{"compound": "In7Bi", "space_group": "P-6m2", "method": "PBE+D3", "remark": "doubtful: it includes the strain energy of another functional's geometry", "E_f [eV/atom]": 0.0}
{"compound": "trigonal WNbSe4", "space_group": "P-3m1", "method": "rev-vdW-DF2", "DOS within ~0.4 eV of EF [states/eV per atom]": 0.390}
{"compound": "tetragonal Zr2PbCaO6", "space_group": "P4/mmm", "method": "PBEsol", "cell volume per atom [Å³ per atom]": 14}
{"compound": "monoclinic Mo4SSe7", "space_group": "Pm", "system": "biaxially strained by +3% in the (001) plane", "method": "GFN1-xTB (tight binding)", "remark": "doubtful: it relaxed to a cell whose proportions differ from the given one's by over 8%", "electron band mass [m_0]": 0.92}
{"compound": "B2 AlPd", "system": "at p = 20 GPa", "method": "rSCAN", "calculated band gap [eV]": 0.0}
{"compound": "Bi5AsSe3Te3", "space_group": "P3m1", "method": "GFN1-xTB (tight binding)", "lowest zone-center optical phonon frequency (negative if imaginary) [cm⁻¹]": -79.32}
{"compound": "ferroelectric TaLiO3", "method": "SevenNet-0 (machine-learned potential)", "cell volume per atom [Å³ per atom]": 11, "experiment": "volume 10.56 Å³/atom (diffraction)"}
{"compound": "rhombohedral Sn2CdMgO6", "space_group": "R3", "system": "biaxially strained by +2% in the (0001) plane", "method": "HSE06@PBE", "calculated direct gap Eg,dir [eV]": 2.980}
{"compound": "tetragonal SnF4", "space_group": "I4/mmm", "system": "biaxially strained by -0.8% in the (001) plane", "method": "r2SCAN+D3(BJ)", "electron band mass [m_0]": 0.56}
{"compound": "alpha-B", "system": "+1.5% axial strain in the [1-100] direction", "method": "r2SCAN", "cell volume per atom [Å³ per atom]": 7, "experiment": "unstrained B (R-3m): volume 7.32 Å³/atom (diffraction)"}
{"compound": "orthorhombic TaVO4", "space_group": "Cmmm", "system": "at p = 20 GPa", "method": "PBEsol", "calculated band gap [eV]": 0.0}
{"compound": "trigonal Sn2GeSi", "space_group": "P3m1", "method": "LDA", "remark": "doubtful: it includes the strain energy of another functional's geometry", "E_f [eV/atom]": 0.1}